Calculated properties

Within rVV10, F₂O₂Pd (space group P1̄) is found to have an average electron effective mass of 2.05 m_e. AlFeIrTa (space group F4̄3m) was studied in DFT (PBEsol), where its ΘD (elastic) equals 328.8 K. Bi₂CaMg₂ (space group P3̄m1) (under biaxial strain of +1.5% in the (0001) plane) was studied in DFT-LDA, where its V/N equals 29.2 A^3/atom. Experiment gives unstrained Bi2CaMg2 (P-3m1) a volume of 29.76 Å³/atom (diffraction). Within vdW-DF-cx, HfS₆TiZr (space group P3m1) (remark: doubtful: it includes the strain energy of another functional's geometry) is found to have a ΔEf of -1.59 eV/atom. Within mBJ, CdHg2ZnTeS3 (space group Amm2) is found to have a theoretical Eg of 1.15 eV. Within HISS, GaIn₂Rh₂Ru (space group I4/mmm) is found to have a D(E) averaged from about 0.4 eV below to about 0.4 eV above EF of 0.184 states/eV per atom and an enthalpy of mixing ΔH_mix from the P4/mmm end members RuRh₂Ga₃ and RuRh₂In₃ of 43.07 meV per atom. Within PET-MAD-S 1.6 (machine-learned potential), Ba5SeS3Te (space group Cm) is found to have a V/N of 35.8 A^3/atom. InGa3Te2Se2 (space group R3m) (+1% biaxial strain in the (0001) plane) was studied in HSE06+D3(BJ), where its V/N equals 27.5 A^3/atom. 4H-S₂Sn (strained +5.4% in shear between [0001] and [11̄00]) was studied in rVV10, where its lowest optical phonon frequency at Γ (imaginary shown as negative) equals 22.99 1/cm. Within LAK, AlMgNi₂ (space group P6₃/mmc) is found to have a ΔEf of -0.23 eV/atom. Within PET-MAD-S 1.6 (machine-learned potential), Cl₅FGaTl (space group P1) is found to have a V/N of 22.1 A^3/atom. Within GFN1-xTB (tight binding), ordered GaP₀.₂As₀.₈ (space group I4̄) is found to have a GH of 30.32 GPa, an E_Hill of 77.62 GPa, an elastic stiffness coefficient c11 of 93.48 GPa, an elastic stiffness coefficient c12 of 38.50 GPa, an elastic stiffness coefficient c13 of 44.44 GPa and an elastic stiffness coefficient c33 of 86.88 GPa.